DFT results

Within rVV10, IrGe (space group Pnma) is found to have an a-axis lattice constant of 5.646 Å, a cell length b of 3.692 Å and a unit-cell parameter c of 6.387 Å. When it is measured, a = 5.611, b = 3.49, c = 6.281 Å (diffraction, on the paper's own axes).
Within r2SCAN, CuAu-I-type MnPt is found to have an a-axis lattice constant of 2.952 Å and a unit-cell parameter c of 3.453 Å. When it is measured, a = 2.83, c = 3.665 Å (L1_0, primitive tetragonal cell).
Within LDA, monoclinic CsS2Sb (space group P21/c) is found to have an a-axis lattice constant of 7.253 Å, a cell length b of 9.588 Å, a unit-cell parameter c of 7.036 Å and a unit cell parameter beta of 102.59 °. As measured, it has a = 7.715, c = 7.059 Å (structure determination, on the paper's own axes).
Within vdW-DF3-opt2, tetragonal GaZr2 (space group I4/mcm) is found to have an a-axis lattice constant of 6.663 Å and a unit-cell parameter c of 5.411 Å. As measured, GaZr2 (I4/mcm) has a = 6.712, c = 5.443 Å (CuAl2 type).
Within MS2, braunite Mn7O12Si is found to have an a-axis lattice constant of 9.424 Å and a unit-cell parameter c of 18.604 Å. Measurements on Mn7O12Si (I41/acd) find a = 9.432, c = 18.703 Å (cell quoted from de Villiers).
c-BN was studied in r2SCAN+D4, where its a-axis lattice constant equals 3.603 Å. When it is measured, a = 3.615 Å (zincblende, 298 K).
dimorphite (As4S3) was studied in revPBE+D3, where its a-axis lattice constant equals 8.663 Å, its cell length b equals 7.525 Å and its unit-cell parameter c equals 9.850 Å. Experiment gives it a = 11.21, b = 9.9, c = 6.58 Å (diffraction, on the paper's own axes).
orthorhombic BrCuSe3 (space group Pmna) was studied in RPBE (remark: it relaxed far from the starting structure), where its a-axis lattice constant equals 14.658 Å, its cell length b equals 5.680 Å and its unit-cell parameter c equals 7.577 Å. Experimentally, it has a = 14.363, b = 4.488, c = 7.696 Å (diffraction, on the paper's own axes).
Within RPBE, mohite (Cu2S3Sn) is found to have an a-axis lattice constant of 6.795 Å, a cell length b of 11.770 Å, a unit-cell parameter c of 6.824 Å and a unit cell parameter beta of 109.70 °. In the lab, it shows a = 6.65, b = 11.53, c = 6.66 Å (powder, on the paper's own axes).
monoclinic CsH2O4P (space group P21/m) was studied in RPBE, where its a-axis lattice constant equals 5.094 Å, its cell length b equals 6.706 Å, its unit-cell parameter c equals 8.340 Å and its unit cell parameter beta equals 109.01 °. Experiment gives CsH2O4P (P21/m) a = 7.907, b = 6.388, c = 4.888 Å (monoclinic, paraelectric room-temperature phase, 300 K, powder X-ray diffraction, on the paper's own axes).
Within r2SCANh, monoclinic P2Se6Sn2 (space group P21/c) is found to have an a-axis lattice constant of 6.877 Å, a cell length b of 7.889 Å, a unit-cell parameter c of 12.060 Å and a unit cell parameter beta of 124.22 °. In experiments on it, a = 6.81, b = 7.679, c = 11.706 Å (diffraction structure determination, on the paper's own axes).
Within optB88-vdW, monoclinic NaSb (space group P21/c) is found to have an a-axis lattice constant of 6.768 Å, a cell length b of 6.341 Å, a unit-cell parameter c of 12.459 Å and a unit cell parameter beta of 117.06 °. In experiments on it, a = 6.8, b = 6.34, c = 12.48 Å (experimental cell quoted from Crystal Structures 1, on the paper's own axes).